| crystal | symmetry | system | method | remark | result | experiment |
|---|---|---|---|---|---|---|
| orthorhombic MoFeNi2P2 | Amm2 | - | DFT (PBEsol) | - | longest Fe–X distance (X = first-shell neighbor) 2.721 angstrom | - |
| monoclinic GaVTe4 | P2/m | - | r2SCAN+D3(BJ) | doubtful: it includes the strain energy of another functional's geometry | E_form -0.2 eV/atom | - |
| Cs3Ni2O4 | F222 | - | PBE+U | - | unit-cell parameter a 6.379 angstrom; b-axis lattice constant 12.16 angstrom; unit cell dimension c 18.21 angstrom | - |
| tetragonal Li4SrN2 | I41/amd | - | DFT (PBEsol) | - | atomic volume 14 Å3/atom | - |
| hexagonal InH3O3 | P63/m | - | DFT (PBEsol) | - | density ρ 4.317 g/cm³; avg. NN distance rNN 1.162 angstrom; unit-cell parameter a 6.931 angstrom; unit cell dimension c 3.066 angstrom; average distance from the In site to its 12 nearest neighbors 2.407 angstrom | InH3O3 (Im-3): density = 4.38 g/cm³ |
| MgCd5S3Se3 | P3m1 | - | DFT-LDA | - | calculated lowest direct bandgap 0.564 eV | - |
| orthorhombic CrO2 | Pbcn | - | DFT (PBEsol) | - | atomic volume 9 Å3/atom | CrO2 (P42/mnm): volume = 9.50 Å³/atom (diffraction) |
| hexagonal AlNbC2 | P63mc | constrained to the GaNbC2 lattice | r2SCAN meta-GGA | - | calculated lowest direct bandgap 1.432 eV | - |